{"compound": "monoclinic ordered Cd0.5Zn0.5MoO4", "space_group": "#3", "system": "+1.6% (100) biaxial strain", "method": "PBE0@PBE", "theoretical bandgap [eV]": 4.70}
{"compound": "monoclinic Na2H2PCl", "space_group": "#6", "method": "PBE+D3(BJ)", "V/N [Å³/atom]": 16.2}
{"compound": "orthorhombic Ni3Zn3GaSb", "space_group": "#38", "system": "4 GPa", "method": "DFT-PBEsol", "V/N [Å³/atom]": 13.1}
{"compound": "trigonal WNbS3Te", "space_group": "#156", "system": "+2.4% (0001) biaxial strain", "method": "PBE+D3(BJ)", "DOS near E_F (about ±0.2 eV) [states/eV per atom]": 0.805, "ΔE vs. the undeformed cell [meV/atom]": 3.720, "half-trace of the in-plane stress tensor (compression negative) [GPa]": 1.391}
{"compound": "trigonal ordered Zn0.5Cd0.5Se0.5Te0.5", "space_group": "#156", "method": "PBE0@PBE", "theoretical bandgap [eV]": 2.29}
{"compound": "monoclinic Rb4Fe3O6", "space_group": "#12", "method": "DFT-r2SCAN", "highest spin moment of any atom [μB]": 3.230}
{"compound": "tetragonal ordered Cs0.5Rb0.5Cl0.5I0.5", "space_group": "#99", "system": "-3.6% biaxial strain parallel to (001), zero out-of-plane strain", "method": "optB88-vdW", "electron effective mass [m_0]": 0.37}
{"compound": "Sc3InN4", "space_group": "R-3m", "system": "-0.75% uniaxial strain along [1-100]", "method": "WC", "ΔE vs. the undeformed cell [meV/atom]": 0.751, "axial stress under uniaxial loading (tensile positive) [GPa]": -2.751}
{"compound": "rhombohedral CdTiPAs", "space_group": "#160", "method": "PET-MAD-S 1.6 (machine-learned potential)", "remark": "without LO-TO splitting", "highest Γ-point phonon frequency [cm^-1]": 424}
{"compound": "hexagonal WSSe", "space_group": "#187", "system": "-0.8% (0001) biaxial strain", "method": "PET-MAD-S 1.6+D3(BJ) (machine-learned potential)", "remark": "without LO-TO splitting", "highest Γ-point phonon frequency [cm^-1]": 423, "measured": "WSSe (Janus 2H-type monolayer, P3m1): highest zone-centre phonon = 423 cm⁻¹ (monolayer, 10 K, Raman)"}
{"compound": "monoclinic Mo4Re", "space_group": "#12", "system": "-1% (001) biaxial strain", "method": "DFT-PBE", "DOS near E_F (about ±0.2 eV) [states/eV per atom]": 0.810}
{"compound": "orthorhombic HAlS2", "space_group": "#62", "method": "MS2", "remark": "doubtful: it includes the strain energy of another functional's geometry", "formation energy [eV atom⁻¹]": -0.81}
{"compound": "orthorhombic Ni3Zn3GaAs", "space_group": "#38", "method": "DFT-PBEsol", "formation energy [eV atom⁻¹]": -0.12}
{"compound": "monoclinic PdNiGe2", "space_group": "#11", "method": "LAK", "DOS near E_F (about ±0.2 eV) [states/eV per atom]": 0.340}
{"compound": "trigonal Ge2As2Te5", "space_group": "#164", "method": "rev-vdW-DF2", "a [angstrom]": 4.149, "cell length c [angstrom]": 16.68, "volumetric mass density [g cm⁻³]": 6.231, "average nearest-neighbor distance ⟨d_NN⟩ [angstrom]": 2.915, "minimum first-shell distance around Te [angstrom]": 2.857, "longest center-to-vertex distance in the Te coordination polyhedron [angstrom]": 3.029, "measured": "a = 4.084, c = 17.01 Å (trigonal), density = 6.3 g/cm³ (trigonal, X-ray density)"}
{"compound": "monoclinic Cd5PbS6", "space_group": "#8", "method": "DFT-r2SCAN", "formation energy [eV atom⁻¹]": -0.72}